[HSE06] Mg2YCu2 (I4/mmm): calculated electronic band gap = 0.00 eV
[HSE06] CdZn4STe4 (I-4), at the lattice parameters of MgZn4STe4: calculated electronic band gap = 2.12 eV
[HSE06] Si5GeP8 (Cc): calculated electronic band gap = 1.19 eV
[AM05] MgCdSSe (P3m1), external pressure of 3 GPa: calculated electronic band gap = 1.96 eV
[HSE03+SOC] NaLu2NbO6 (R3): calculated electronic band gap = 5.24 eV
[LDA] GaNbO4 (gallium niobate) (C2/m): calculated electronic band gap = 3.59 eV
[LDA] diyttrium carbide electride, shear strain of +1.5% between the [11-20] and [1-100] directions: calculated electronic band gap = 0.00 eV; vs measured: unstrained Y2C (R-3m): band gap 0 eV (metallic, no gap)
[HSEsol+SOC] Au3In (P6_3/mmc): calculated electronic band gap = 0.00 eV
[PBEsol] MgZnSe2 (P3m1), external pressure of 3 GPa: calculated electronic band gap = 1.74 eV
[r2SCAN] Cs3FI2 (P-3m1), on the lattice of Cs3FBr2: calculated electronic band gap = 4.52 eV
[vdW-DF-C09] Sr2ZnGa3Al4 (P-4m2): calculated electronic band gap = 0.00 eV
[HISS] SiP (silicon phosphide) (R3m), at the lattice parameters of GeP: calculated electronic band gap = 0.97 eV; vs measured: unstrained SiP (Cmc21): band gap 1.71 eV
[HSE06] Ru4Al3Sn (Pmmm): calculated electronic band gap = 0.00 eV
[HSE06] CaBiO2I (I4mm): calculated electronic band gap = 2.80 eV
[r2SCAN] YGaF6 (Fm-3m): calculated electronic band gap = 7.61 eV
[r2SCAN] Bi2STeSe (P2/m): calculated electronic band gap = 0.52 eV